Ca$_{2}$CrWO$_{8}$ (I-4m2, #119)
functional: RPBE
arithmetic mean of the Voigt and Reuss shear moduli: 24.87 GPa
Young's modulus (Voigt–Reuss–Hill average): 66.33 GPa
maximum phonon frequency at Γ (simulation cell): 937.2 cm-1

SnPtS$_{3}$Se (Pm, #6), 2D sheet, 1L
functional: PBE+D3(BJ)
remark: doubtful
EA: 4.93 eV

BaSrTi$_{2}$O$_{6}$ (P4mm, #99), Zr$_\text{Ti}$ center (6-fold site), 1 out of 6
functional: GGA-PBE
calculated largest spacing between adjacent energy levels near the Fermi level: 1.884 eV
calculated ε(lowest unoccupied) − ε(highest occupied): 1.884 eV
experiment: Ba0.5Sr0.5TiO3 (alloy, Pm-3m): optical gap = 3.96 eV (film)

InGaS3 (C2/m), (001) surface, 7.0 Å film
functional: DFT-LDA
remark: doubtful: a label or description may not fit the structure that was computed
EA: 4.42 eV

Nb$_{3}$CN$_{2}$ (P-6m2, #187), V$_\text{Nb}$ (q = 0) center (next to 6 N), 24-atom cell, μ$_{i}$ = μ$_{i}$(pure element)
functional: GGA-PBEsol
energy of formation: 4.34 eV

ilmenite NaSbO$_{3}$ (11-20) surface (R-3, #148), 5.3 Å slab
functional: r2SCAN meta-GGA
calculated minimum vertical band gap: 2.888 eV
experiment: bulk NaSbO3 (ilmenite, R-3): band gap = 3.6 eV

alpha-NaS (P-62m)
functional: HSE06@PBE
calculated E$_{gap}$: 1.89 eV

PdSn$_{4}$ (Ccce, #68)
functional: PET-OMat-S (machine-learned potential)
atomic volume: 24.9 Å³ per atom
experiment: volume = 23.55 Å³/atom (diffraction)

SnSiGe2 (R3m), Bi substituting for Sn, under +3% of biaxial strain in the (0001) plane ({111} on the underlying cubic axes), 1 in 7
functional: GGA-PBE
remark: doubtful
substitution energy: 0.67 eV

CsRbF2 (P4/mmm)
functional: GW (G0W0@PBE)
calculated E$_{gap}$: 8.29 eV

MoPb$_{2}$ (0001) surface (P6$_{2}$22, #180), 12.6 Å slab
functional: GGA-PBEsol
work function Φ: 4.18 eV

WMoSe$_{4}$ (P-6m2, #187), Li$_\text{i}$ (q = 0) center, 24-atom simulation cell
functional: rVV10
maximum host-atom displacement Δr$_{max}$: 0.089 Å

NiAg$_{3}$ (Pm-3m, #221)
functional: r2SCAN meta-GGA
remark: doubtful
electronic DOS in a window of about ±0.2 eV centered on the Fermi energy: 0.518 states/eV per atom

Zr$_{2}$IrAuSn$_{2}$ (11-20) surface (R3m, #160), 4.5 Å slab
functional: DFT-LDA
EA: 3.97 eV

zinc-blende GaSb, Ge$_\text{Sb}$ center, x_Ge = 6.25%
functional: GGA-PBEsol
lattice constant a: 6.079 Å
mean distance between the dopant and its 4 nearest neighbours: 2.451 Å
lattice volume change on a per-atom basis: -1.596 %

Ag$_{2}$GeS$_{3}$ (0 1 0) surface (Cmc2$_{1}$, #36), 6.9 Å slab
functional: GGA-PBEsol
average nearest-neighbor distance: 2.271 Å
slab thickness between the outermost nuclei: 4.472 Å
min. internuclear distance: 2.123 Å

CoAgAl$_{2}$ (1 1 0) surface (P4/mmm, #123), 4.0 Å slab
functional: PET-OMat-S (machine-learned potential)
surface energy: 1.40 J/m^2

CaCl2-type VO$_{2}$, v$_\text{V}$ (q = 0) center, 24-atom simulation cell
functional: vdW-DF2
electronic DOS in a window of about ±0.4 eV centered on the Fermi energy: 0.290 states/eV per atom
spin polarisation of the electronic states near the Fermi level: 70.09 %
net spin magnetic moment per cell: 2.957 μ_B
maximum atom-resolved spin moment: 0.945 μ_B

In (Im-3m), (110) surface, 10.8 Å film
functional: GGA-PBE
work function Φ: 3.74 eV
experiment: In (tetragonal, I4/mmm): work function = 4.12 eV

Cd$_{2}$MgZnS$_{2}$Se$_{2}$ (Fmm2, #42)
functional: PET-OMat-S (machine-learned potential)
transverse sound velocity v$_{t}$ of the polycrystalline aggregate: 2.121 km/s
Debye temperature from elastic constants: 240.4 K

Al$_{2}$SeS, 2D sheet
functional: RPBE
remark: doubtful
EA: 3.86 eV

HfZr$_{3}$Se$_{7}$S (C2, #5)
functional: r2SCAN meta-GGA
heat of formation: -1.47 eV atom⁻¹

SrZrGaSb (Amm2, #38)
functional: GGA-PBE
atomic volume: 27.6 Å³ per atom

Hf$_{2}$S$_{3}$Se (Cm, #8)
functional: PBEsol+D3(BJ)
electron effective mass: 0.42 m₀

GaGe$_{8}$Si$_{3}$ (P1, #1), small pair separation
functional: GFN1-xTB (tight binding)
pair interaction energy E$_{int}$ (negative values indicate attraction): -0.424 eV

Cu$_{2}$AgTaSe$_{4}$ (P-42m, #111)
functional: GGA-PBEsol
remark: doubtful: the cell and its end members may not have kept one structure
excess enthalpy over a mechanical mixture of P-43m Cu$_{3}$TaSe$_{4}$ and P-43m Ag$_{3}$TaSe$_{4}$: -6.228 meV atom⁻¹

stibnite Sb$_{2}$S$_{3}$, 2D sheet, 1L
functional: HSE06@PBE
calculated minimum vertical band gap: 2.144 eV
experiment: bulk Sb2S3 (Pnma): smallest direct gap = 1.72 eV (single crystal, direct, optical absorption)

marcasite CrSb$_{2}$ (0 0 1) surface, 4.7 Å slab
functional: GGA-PBE
magnetic moment per atom: 1.14 μ_B/atom

MoAu$_{5}$ (P-3m1, #164)
functional: EAM (force field)
bulk modulus: 155 GPa

ZrMo$_{2}$O$_{8}$, Nb$_\text{Mo}$ center in a sheet, x_Nb = 25%
functional: HSE06@PBE
net spin magnetic moment per cell: 1 μ_B

HfSiO4 (Cmmm), (010) surface, 6.5 Å film
functional: HSE06@PBE
EA: 4.54 eV

VSnO$_{4}$ (1 0 0) surface (Cmmm, #65), 9.7 Å slab
functional: vdW-DF-C09
electronic DOS in a window of about ±0.2 eV centered on the Fermi energy: 0.194 states/eV per atom
spin polarisation of the electronic states near the Fermi level: 99.66 %
maximum atom-resolved spin moment: 1.085 μ_B